[AM05] trigonal C2SiTa (#156) (remark: doubtful: it includes the strain energy of another functional's geometry): ΔH_f = 0.01 eV/atom
[PBEsol+D3(BJ)] CuSe (Fm-3m): DOS within ~0.2 eV of E_F = 0.518 states/eV per atom, ⟨v_F⟩ = 8.294 10⁵ m/s
[r²SCAN+rVV10] Heusler LiAg2Sn (Fm-3m): ΔH_f = -0.21 eV/atom
[LDA] monoclinic AgAsO2 (#5), under uniaxial strain of +1.5% in the [001] direction: theoretical minimum direct band gap = 2.360 eV
[PBE] Li2TaSbO6 (R3), at 6 GPa (remark: without LO-TO splitting): top zone-centre optical mode = 848 cm-1
[PBE] trigonal BaO9Sn3Sr2 (#164): atomic volume = 14.5 Å^3/atom
[PW91] AlCu (P63/mmc): atomic volume = 15.6 Å^3/atom [measured: AlCu (C2/m): volume = 14.03 Å³/atom (diffraction)]
[TPSS] tetragonal KLaO4Ti (#129): theoretical band gap = 2.71 eV [measured: band gap = 4.09 eV (powder)]
[PBEsol] HfCrC2 (P4/mmm) (remark: not the ground state): elastic stiffness c12 = 167.9 GPa, elastic stiffness c13 = 105.8 GPa, elastic stiffness c33 = 512.7 GPa, elastic stiffness c44 = 154.0 GPa, maximum local spin moment = 1.647 μ_B, ν (Hill average) = 0.225
[PBEsol] orthorhombic GeO6Pb2Zr (#38): theoretical band gap = 2.39 eV
[RPBE] cubic C4Sn3Zr (#215), under uniaxial strain of +1% in the [001] direction: theoretical minimum direct band gap = 2.143 eV
[PBEsol] monoclinic ordered Hf0.5Zr0.5O2 (#14): atomic volume = 12.6 Å^3/atom
[WC] cubic AlBa2O6Ta (#225): m_e* = 0.84 m_0
[MS2] monoclinic Al4PtTi3 (#6): DOS within ~0.2 eV of E_F = 0.637 states/eV per atom
[PBEsol] tetragonal CuLaOSe (#129), under uniaxial strain of +2% in the [100] direction: static dielectric constant ε_0 = 21.2
[HSEsol] wurtzite InN (P63mc), -1.5% uniaxial strain along [0001], other dimensions held (remark: doubtful: the step to a band edge, which was taken from another method's bands, may not hold here): theoretical band gap = 0.77 eV [measured: unstrained InN (wurtzite, P63mc): band gap = 0.7 eV (298 K, approximate)]
[PBEsol] t-Bi2Pt, under biaxial strain of -3% in the (0001) plane: mean in-plane stress σ_∥ (positive = tensile) = -3.638 GPa
[PBE] tetragonal BiInPt6 (#123): cell parameter a = 4.103 Å, unit cell dimension c = 8.224 Å, theoretical density = 17.92 g/cc, average nearest-neighbor distance ⟨d_NN⟩ = 2.866 Å, min. Bi–1NN distance = 2.901 Å, longest Bi–neighbour distance in the first coordination sphere = 2.956 Å
[PBE+U] GdNi7Au2Ag2 (R-3m): atomic volume = 14.8 Å^3/atom
[PET-OMat-S (machine-learned potential)] hcp La (P63/mmc), +1.6% biaxial strain in the (0001) plane, other dimensions held: min. optical phonon freq. at Γ (imag. as negative) = 13.40 cm-1
[PBE] trigonal AgClInP (#156), under biaxial strain of +4.5% in the (10-10) plane: theoretical minimum direct band gap = 0.685 eV
[PBEsol] TlScF4 (P4/mmm), +1% uniaxial strain along [001] (remark: without LO-TO splitting): top zone-centre optical mode = 515 cm-1
[PBE+U] monoclinic F5LiV (#15): ΔH_f = -3.12 eV/atom
[LDA] HfNiGe2Si2 (F222) (remark: doubtful: it includes the strain energy of another functional's geometry): ΔH_f = -0.12 eV/atom
[PBE+SOC] tetragonal WSi2 (I4/mmm), -3% uniaxial strain along [100]: DOS within ~0.2 eV of E_F = 0.113 states/eV per atom
[PBEsol] orthorhombic O4Sc4SeTe (#65): ΔH_f = -2.90 eV/atom
[PBEsol] rhombohedral Ga3O12Sc3W (#146): theoretical band gap = 3.30 eV
[PBE] orthorhombic ordered Ga0.75Al0.25P0.5As0.5 (#42): atomic volume = 22.2 Å^3/atom
[r2SCAN] orthorhombic IrMoO5 (#38), under biaxial strain of +1.2% in the (001) plane: DOS within ~0.2 eV of E_F = 0.259 states/eV per atom, E(ε) − E(0) = 6.117 meV atom⁻¹, mean in-plane stress σ_∥ (positive = tensile) = 6.429 GPa
[PET-OMat-S (machine-learned potential)] orthorhombic CrMoN2 (#25), under biaxial strain of +1% in the (001) plane: atomic volume = 9.3 Å^3/atom
[r2SCAN] rhombohedral CuGeO4Zn2 (#160): atomic volume = 12.1 Å^3/atom
[PBE] γ-N4Si3: G_Hill = 248.6 GPa, Young's modulus (Voigt–Reuss–Hill average) = 581.6 GPa, structural energy difference relative to the P63/m form = 147.2 meV atom⁻¹, ν (Hill average) = 0.170, estimated Vickers hardness (empirical correlation) = 37.55 GPa [measured: shear modulus = 148 GPa (γ, spinel, nanoindentation), Young's modulus = 583.8 GPa (cubic spinel (gamma), ceramic, Brillouin scattering), Poisson's ratio = 0.28 (γ, 298 K), Vickers hardness = 35 GPa (γ, spinel)]